Calculated properties

Crystal; experiment; Method; Volume [Å^3/atom]
full-Heusler Co2FeIn; volume 11.67 Å³/atom (diffraction); GGA-PBEsol; 13